Calculated properties

According to DFT-r2SCAN, La3Sc (space group Imm2) (+2.4% uniaxial strain along [010]) (remark: doubtful: the average over energy may be far from the value at the Fermi level itself, and can even change the other way) has a density of states within about 0.2 eV of the Fermi energy of 1.615 states/eV per atom. At the DFT (LDA) level, Zn2GaSi (space group Fm-3m) (at 12 GPa) (remark: doubtful) shows a density of states within about 0.2 eV of the Fermi energy of 0.404 states/eV per atom and a ⟨v_F⟩ of 11.46 10⁵ m/s. At the r2SCAN+rVV10 level, Ni2Cu2CdGe (space group #187) shows a density of states within about 0.2 eV of the Fermi energy of 0.495 states/eV per atom. According to DFT-PBEsol, ZrTa3WC5 (space group #8) (-0.75% biaxial strain in the (010) plane) has a density of states within about 0.2 eV of the Fermi energy of 0.324 states/eV per atom, an E_strain of 2.632 meV per atom and an avg. in-plane stress (+ = tension) of -5.047 GPa. At the DFT-PBEsol level, a two-dimensional (2D) nanosheet of WZrS4 shows a density of states within about 0.2 eV of the Fermi energy of 0.583 states/eV per atom. According to SCAN, Na2NCl (space group #187) has a density of states within about 0.2 eV of the Fermi energy of 0.281 states/eV per atom. At the DFT-PBE level, TaNb2W4Al (space group #123) shows a density of states within about 0.2 eV of the Fermi energy of 0.867 states/eV per atom. According to optB86b-vdW, Os2Se3Te (space group #156) has a density of states within about 0.2 eV of the Fermi energy of 0.738 states/eV per atom. According to DFT-PBE, Mn6RuPtN2 (space group #123) (+1% biaxial strain in the (110) plane) (remark: doubtful) has a density of states within about 0.2 eV of the Fermi energy of 0.699 states/eV per atom, a spin polarization near the Fermi level of 15.65 %, a largest atomic spin magnetic moment of 3.272 μ_B, an E_strain of 2.017 meV per atom and an avg. in-plane stress (+ = tension) of 3.091 GPa. At the DFT (LDA) level, ZrNbCN (space group #123) (+1.2% biaxial strain in the (001) plane) shows a density of states within about 0.2 eV of the Fermi energy of 0.364 states/eV per atom and a ⟨v_F⟩ of 7.823 10⁵ m/s. At the RPBE level, WC (space group Cmcm) (-3.6% uniaxial strain along [100]) shows a density of states within about 0.2 eV of the Fermi energy of 0.400 states/eV per atom and a ⟨v_F⟩ of 7.606 10⁵ m/s. At the DFT-PBEsol level, PtNiCu3 (space group #160) (+1% biaxial strain in the (0001) plane) shows a density of states within about 0.2 eV of the Fermi energy of 0.783 states/eV per atom, a spin polarization near the Fermi level of -44.05 %, a largest atomic spin magnetic moment of 0.431 μ_B, an E_strain of 2.980 meV per atom and an avg. in-plane stress (+ = tension) of 3.823 GPa. According to r2SCAN+D4, SbGaNP (space group #6) (+1.5% uniaxial strain along [001]) has a density of states within about 0.2 eV of the Fermi energy of 0.093 states/eV per atom. At the DFT-r2SCAN level, AlCu (space group Pmmn) (+1.2% biaxial strain in the (010) plane) shows a density of states within about 0.2 eV of the Fermi energy of 0.236 states/eV per atom, a ⟨v_F⟩ of 8.751 10⁵ m/s, an E_strain of 2.454 meV per atom and an avg. in-plane stress (+ = tension) of 2.142 GPa. At the DFT-r2SCAN level, tantalum heminitride (Ta2N) (space group #162) shows a density of states within about 0.2 eV of the Fermi energy of 0.314 states/eV per atom. According to DFT-PBE, PdNi3Si4 (space group #6) (+1.5% biaxial strain in the (100) plane) has a density of states within about 0.2 eV of the Fermi energy of 0.306 states/eV per atom, an E_strain of 4.820 meV per atom and an avg. in-plane stress (+ = tension) of 3.890 GPa. At the DFT-r2SCAN level, C54 titanium disilicide (at 8 GPa) shows a density of states within about 0.2 eV of the Fermi energy of 0.327 states/eV per atom. According to DFT (LDA), Li2VSe2 (space group #115) has a density of states within about 0.2 eV of the Fermi energy of 0.520 states/eV per atom, a spin polarization near the Fermi level of 83.85 % and a largest atomic spin magnetic moment of 2.263 μ_B. According to DFT (LDA), PtSe (space group #216) has a density of states within about 0.2 eV of the Fermi energy of 0.858 states/eV per atom and a ⟨v_F⟩ of 6.470 10⁵ m/s. At the AM05 level, SrRuO3 (space group I4/mcm) (+1.2% uniaxial strain along [100]) shows a density of states within about 0.2 eV of the Fermi energy of 0.603 states/eV per atom, a spin polarization near the Fermi level of -16.76 % and a largest atomic spin magnetic moment of 1.039 μ_B. In experiments on unstrained SrRuO3 (Pnma), the ordered moment is 1.4 μB (for Ru, neutron powder diffraction). At the rSCAN level, Ga2NAs (space group #160) shows a density of states within about 0.2 eV of the Fermi energy of 0.122 states/eV per atom. According to DFT-PBE, AuNi2 (space group #71) has a density of states within about 0.2 eV of the Fermi energy of 1.570 states/eV per atom, a ⟨v_F⟩ of 2.295 10⁵ m/s, a spin polarization near the Fermi level of -74.22 % and a largest atomic spin magnetic moment of 0.519 μ_B. At the DFT-r2SCAN level, HfTi2NbSi4 (space group #47) (+1.2% biaxial strain in the (001) plane) shows a density of states within about 0.2 eV of the Fermi energy of 0.542 states/eV per atom, an E_strain of 2.298 meV per atom and an avg. in-plane stress (+ = tension) of 1.971 GPa. According to optB88-vdW, CaPt2P2 (space group I4/mmm) has a density of states within about 0.2 eV of the Fermi energy of 0.378 states/eV per atom.